Calculated properties

With PET-MAD-S 1.6 (machine-learned potential), we obtain for Sr₅Ga₅Pb in P-6m2 a c44 of 24.51 GPa, a Voigt-Reuss-Hill Poisson ratio ν_VRH of 0.236, a longitudinal acoustic velocity (polycrystalline average) of 3.579 km s⁻¹, a vt (polycrystal) of 2.103 km s⁻¹ and a θD^el of 228.9 K. With PET-MAD-S 1.6 (machine-learned potential), we obtain for Hf₂C in P-3m1 (same cell size and shape as Ta₂C) a c44 of 45.41 GPa, a Voigt-Reuss-Hill Poisson ratio ν_VRH of 0.322, a longitudinal acoustic velocity (polycrystalline average) of 4.782 km s⁻¹, a vt (polycrystal) of 2.451 km s⁻¹ and a θD^el of 340.6 K. Measurements on PtCu (R-3m) find a Debye temperature of 314 K (from the low-temperature heat capacity, on a sample with 50.44 at.% Pt). Calculations on L1₁-ordered PtCu with SevenNet-l3i5 (machine-learned potential) yield a c44 of 45.15 GPa, a Voigt-Reuss-Hill Poisson ratio ν_VRH of 0.358, a longitudinal acoustic velocity (polycrystalline average) of 4.111 km s⁻¹, a vt (polycrystal) of 1.931 km s⁻¹ and a θD^el of 268.4 K. With PET-OMat-S (machine-learned potential), we obtain for MnFe3PtNi3 in P-4m2 a c44 of 172.1 GPa, a Voigt-Reuss-Hill Poisson ratio ν_VRH of 0.275, a longitudinal acoustic velocity (polycrystalline average) of 5.935 km s⁻¹, a vt (polycrystal) of 3.305 km s⁻¹ and a θD^el of 490.1 K. With PET-OMat-S (machine-learned potential), we obtain for Fe₄Cd₃Ge in P4/mmm (same cell size and shape as Fe₄Al₃Ge) a c44 of 190.2 GPa and a Voigt-Reuss-Hill Poisson ratio ν_VRH of 0.376. With MACE-MPA-0 (machine-learned potential), we obtain for Ga₅AlSb₃As₃ in P3m1 a c44 of 23.31 GPa, a Voigt-Reuss-Hill Poisson ratio ν_VRH of 0.287, a calculated Vickers hardness (empirical relation) of 3.890 GPa, a longitudinal acoustic velocity (polycrystalline average) of 4.162 km s⁻¹, a vt (polycrystal) of 2.273 km s⁻¹ and a θD^el of 252.2 K. Calculations on Hf₆Ga₂Si in P4/mmm with MACE-MPA-0 (machine-learned potential) yield a c44 of 13.54 GPa, a Voigt-Reuss-Hill Poisson ratio ν_VRH of 0.400, a longitudinal acoustic velocity (polycrystalline average) of 3.534 km s⁻¹, a vt (polycrystal) of 1.443 km s⁻¹ and a θD^el of 175.5 K. Calculations on TiCoGe in P-62m with MACE-MPA-0 (machine-learned potential) yield a c44 of 101.3 GPa, a Voigt-Reuss-Hill Poisson ratio ν_VRH of 0.326, a longitudinal acoustic velocity (polycrystalline average) of 6.182 km s⁻¹, a vt (polycrystal) of 3.140 km s⁻¹ and a θD^el of 437.2 K. Calculations on MgCd₃SeTe₃ in P3m1 with PET-MAD-S 1.6 (machine-learned potential) yield a c44 of 9.20 GPa, a Voigt-Reuss-Hill Poisson ratio ν_VRH of 0.368, a longitudinal acoustic velocity (polycrystalline average) of 3.230 km s⁻¹, a vt (polycrystal) of 1.476 km s⁻¹ and a θD^el of 154.0 K. With PBEsol, we obtain for CaLaAuCu in F-43m a c44 of 26.77 GPa, a Voigt-Reuss-Hill Poisson ratio ν_VRH of 0.327, a longitudinal acoustic velocity (polycrystalline average) of 3.499 km s⁻¹, a vt (polycrystal) of 1.775 km s⁻¹ and a θD^el of 206.9 K. With SevenNet-0 (machine-learned potential), we obtain for Hf₂CrIr in P4/mmm a c44 of 40.90 GPa, a Voigt-Reuss-Hill Poisson ratio ν_VRH of 0.403, a longitudinal acoustic velocity (polycrystalline average) of 3.954 km s⁻¹, a vt (polycrystal) of 1.595 km s⁻¹ and a θD^el of 209.3 K. With PET-OMat-S (machine-learned potential), we obtain for AuIn₂SnBi in P3m1 a c44 of 13.24 GPa, a Voigt-Reuss-Hill Poisson ratio ν_VRH of 0.396, a longitudinal acoustic velocity (polycrystalline average) of 2.442 km s⁻¹, a vt (polycrystal) of 1.014 km s⁻¹ and a θD^el of 111.8 K. With PET-OMat-S (machine-learned potential), we obtain for TaAg2Al5 in I4/mmm a c44 of 37.03 GPa, a Voigt-Reuss-Hill Poisson ratio ν_VRH of 0.313, a longitudinal acoustic velocity (polycrystalline average) of 4.795 km s⁻¹, a vt (polycrystal) of 2.503 km s⁻¹ and a θD^el of 327.1 K. Calculations on In₂GaPAs₂ in I-4m2 with PBEsol yield a c44 of 42.76 GPa, a Voigt-Reuss-Hill Poisson ratio ν_VRH of 0.279, a calculated Vickers hardness (empirical relation) of 4.916 GPa, a longitudinal acoustic velocity (polycrystalline average) of 4.506 km s⁻¹, a vt (polycrystal) of 2.494 km s⁻¹ and a θD^el of 281.4 K. With PET-OMat-S (machine-learned potential), we obtain for YCrPd6 in P4/mmm (remark: not the ground state) a c44 of 76.51 GPa, a Voigt-Reuss-Hill Poisson ratio ν_VRH of 0.305, a longitudinal acoustic velocity (polycrystalline average) of 4.496 km s⁻¹, a vt (polycrystal) of 2.382 km s⁻¹ and a θD^el of 313.0 K. Calculations on K₂AgAuS₂ in P-6m2 with PBEsol (remark: doubtful: the cell is unstable against strain in DFT) yield a c44 of 15.05 GPa, a Voigt-Reuss-Hill Poisson ratio ν_VRH of 0.342, a longitudinal acoustic velocity (polycrystalline average) of 3.398 km s⁻¹, a vt (polycrystal) of 1.664 km s⁻¹ and a θD^el of 192.2 K. With GAM, we obtain for Ga2AlAs2Bi in P3m1 a c44 of 23.68 GPa, a Voigt-Reuss-Hill Poisson ratio ν_VRH of 0.241, a longitudinal acoustic velocity (polycrystalline average) of 3.885 km s⁻¹, a vt (polycrystal) of 2.268 km s⁻¹ and a θD^el of 246.2 K. Calculations on LuZnGe in P63/mmc (on the lattice of LaZnGe) with SevenNet-l3i5 (machine-learned potential) yield a c44 of 5.52 GPa, a Voigt-Reuss-Hill Poisson ratio ν_VRH of 0.368, a longitudinal acoustic velocity (polycrystalline average) of 2.760 km s⁻¹, a vt (polycrystal) of 1.262 km s⁻¹ and a θD^el of 148.0 K. With MACE-MPA-0 (machine-learned potential), we obtain for CaPbTeO₆ in P312 (same cell size and shape as SrPbTeO₆) a c44 of 15.44 GPa, a Voigt-Reuss-Hill Poisson ratio ν_VRH of 0.295, a longitudinal acoustic velocity (polycrystalline average) of 4.199 km s⁻¹, a vt (polycrystal) of 2.263 km s⁻¹ and a θD^el of 298.3 K. Calculations on ScBiGa₂O₆ in P-3 with MACE-MPA-0 (machine-learned potential) yield a c44 of 93.68 GPa, a Voigt-Reuss-Hill Poisson ratio ν_VRH of 0.315, a longitudinal acoustic velocity (polycrystalline average) of 6.078 km s⁻¹, a vt (polycrystal) of 3.160 km s⁻¹ and a θD^el of 454.6 K. Calculations on RuPt₂Ni₂Ga₅ in P4mm with PET-OMat-S (machine-learned potential) yield a c44 of 50.30 GPa, a Voigt-Reuss-Hill Poisson ratio ν_VRH of 0.386, a longitudinal acoustic velocity (polycrystalline average) of 4.307 km s⁻¹, a vt (polycrystal) of 1.855 km s⁻¹ and a θD^el of 259.5 K. Calculations on CuCd2GaS4 in I-42m with PET-MAD-S 1.6+D3(BJ) (machine-learned potential) yield a c44 of 30.15 GPa, a Voigt-Reuss-Hill Poisson ratio ν_VRH of 0.360, a longitudinal acoustic velocity (polycrystalline average) of 4.604 km s⁻¹, a vt (polycrystal) of 2.154 km s⁻¹ and a θD^el of 259.8 K. Calculations on TiRhCoPb in R3m with PET-OMat-S (machine-learned potential) yield a c44 of 34.67 GPa, a maximum zone-centre phonon frequency ω_max of the modelled cell of 227.2 cm⁻¹, a Voigt-Reuss-Hill Poisson ratio ν_VRH of 0.377, a longitudinal acoustic velocity (polycrystalline average) of 4.275 km s⁻¹, a vt (polycrystal) of 1.901 km s⁻¹ and a θD^el of 253.4 K. Calculations on rocksalt YO with PBEsol yield a c44 of 65.25 GPa, a Voigt-Reuss-Hill Poisson ratio ν_VRH of 0.259, a longitudinal acoustic velocity (polycrystalline average) of 6.544 km s⁻¹, a vt (polycrystal) of 3.734 km s⁻¹ and a θD^el of 519.5 K.